Calculated properties

Crystal & Space group & System & experimental value & Functional & Remark & Result \\
\hline
wurtzite beryllium oxide & P6$_{3}$mc, no. 186 & (10-10) plane strained biaxially by +2%, remaining dimensions unchanged & unstrained BeO (bromellite, P63mc): highest zone-centre phonon 1097 cm⁻¹ (Raman) & DFT (r2SCAN) & without LO-TO splitting & maximum zone-center phonon frequency (no LO-TO splitting) 871 1/cm \\
orthorhombic Mg$_{2}$Sc$_{2}$Ni & Fmmm, no. 69 & - & - & DFT-PBEsol & - & mean atomic volume 19.7 Å³ per atom \\
monoclinic ordered Zr$_{0.5}$Ti$_{0.5}$GeSi & C2, no. 5 & - & - & DFT (r2SCAN) & - & mean atomic volume 16.2 Å³ per atom \\
α-Bi$_{2}$SeO$_{5}$ & Aem2, no. 39 & - & formation enthalpy -959.49 kJ/mol (298.15 K, solution reaction calorimetry) & HSE06+D3(BJ) & - & formation enthalpy -1.12 eV/atom \\
SnPtS2Se2 & P-3m1 & -2% biaxial strain in the (0001) plane & - & r2SCAN+rVV10 & - & total energy per atom referenced to zero strain 9.468 meV atom⁻¹; mean in-plane stress σ$_{∥}$ (positive = tensile) -3.388 GPa \\
stannite CuZn$_{2}$GaSe$_{4}$ & I-42m, no. 121 & - & - & hybrid DFT (HSE06) & - & calculated minimum direct band gap 1.764 eV \\
hexagonal Na$_{2}$AgAuSe$_{2}$ & P-6m2, no. 187 & - & - & hybrid DFT (HSE06) & - & lowest zone-centre optic mode frequency (negative when imaginary) 32.07 1/cm \\
Sn2PtS3Te3 & P3m1 & - & - & rVV10 & - & mean atomic volume 26.1 Å³ per atom \\
tetragonal ordered Ta$_{0.5}$Nb$_{2.5}$Si & P-4m2, no. 115 & - & - & PET-MAD-S 1.6 (machine-learned potential) & - & transverse wave speed c$_{T}$ in a polycrystalline solid 2.790 km/s; Θ$_{D}$ (elastic) 362.5 K \\
rhombohedral CdAlSbS & R3m, no. 160 & - & - & hybrid DFT (HSE06) & - & calculated E$_{g}$ 1.03 eV \\
ζ′-Au$_{5}$Sn & - & - & volume 17.88 Å³/atom (diffraction) & HSE12 & - & mean atomic volume 18.4 Å³ per atom \\
tetragonal YAu$_{2}$Sn & I4/mmm, no. 139 & - & - & DFT-PBEsol & - & electron-phonon coupling strength λ 0.620; electron mean free path at 300 K 6.789 nm \\
rhombohedral ordered YSe$_{0.5}$S$_{0.5}$ & R3m, no. 160 & - & - & HISS & - & calculated E$_{g}$ 0.00 eV \\
tetragonal LuTi$_{2}$Ga$_{4}$ & I4/mmm, no. 139 & - & - & DFT (r2SCAN) & - & formation enthalpy -0.59 eV/atom \\
tetragonal Ag$_{2}$HgSiS$_{4}$ & I-42m, no. 121 & - & - & DFT (r2SCAN) & - & lowest zone-centre optic mode frequency (negative when imaginary) 22.88 1/cm \\
tetragonal ZrWCoSi$_{2}$ & I-4m2, no. 119 & - & - & SevenNet-l3i5 (machine-learned potential) & - & lowest zone-centre optic mode frequency (negative when imaginary) 66.43 1/cm \\